PBEsol gives the (11-20) surface plane of AuSnAs (space group #156) (7.8 Å thick film) a work function Φ of 4.60 eV.
PBEsol gives the (0001) surface plane of Fe₃Pt (space group #194) (6.4 Å thick film) a work function Φ of 5.01 eV.
rVV10 gives a free-standing 2D crystal of TiTe₂ (titanium(IV) telluride) (space group #166) (1-layer) a work function Φ of 4.98 eV. Experiment gives TiTe2 (1T-CdI2 type, P-3m1) a work function of 5.5 eV ((001) face, very-low-energy electron diffraction).
HSE06 predicts that the (001) surface plane of Zr₂NiCu (space group #11) (5.9 Å thick film) has a work function Φ of 3.04 eV.
r²SCAN+SOC predicts that the (10-10) surface plane of Mg₃Y₃Au₂Cu (space group #189) (13.0 Å thick film) has a work function Φ of 3.21 eV.
HSE06 gives the (10-10) surface plane of PtPd₂Te₆ (space group #148) (8.1 Å thick film) a work function Φ of 4.89 eV.
r2SCAN gives the (11-20) surface plane of TaCoNiSi₃ (space group #160) (3.9 Å thick film) a work function Φ of 4.51 eV.
vdW-DF3-opt2 gives the (001) surface of Hf4TiN5 (space group I4/m) (8.9 Å film) a work function Φ of 2.80 eV.
optB88-vdW gives the (11-20) surface plane of ordered Hf₀.₅Ti₀.₅N (space group #194) (6.1 Å thick film) a work function Φ of 3.63 eV.
LDA gives the (100) surface of D022 VPt3 (space group I4/mmm) (3.8 Å film) (remark: doubtful) a work function Φ of 5.70 eV.
HSE06 gives the (100) surface plane of Pt₄Cu₅ (space group #139) (3.9 Å thick film) a work function Φ of 4.77 eV.
N12 predicts that the (100) surface plane of MnCoNi₂ (space group #139) (5.2 Å thick film) has a work function Φ of 4.31 eV.